1. AlGdO₃ perovskite (#62): hybrid DFT (HSE06) computed E_g (direct) 6.92 eV, mass density 7.45 g cm⁻³; vs expt.: optical gap 7.08 eV (host exciton energy), density 7.44 g/cm³ (perovskite)
2. ZnNaSb (#62): DFT (PBE) computed E_g (direct) 0.36 eV
3. half-Heusler NiTmSb: hybrid DFT (HSE06) (remark: 4f levels left out) computed E_g (direct) 1.52 eV
4. Li2BeSiS4 (I-4): hybrid DFT (HSE06) computed E_g (direct) 4.23 eV, mass density 2.10 g cm⁻³
5. TiMgCu₂O₄ (#15): hybrid DFT (HSE06) computed E_g (direct) 2.80 eV
6. Au₂Rb₃Cl (#63): hybrid DFT (HSE06) computed E_g (direct) 1.67 eV
7. Ni₂AgKF₆ (#123): r2SCAN+U computed E_g (direct) 3.66 eV
8. VCsO₃ (#57): hybrid DFT (HSE06) computed E_g (direct) 4.73 eV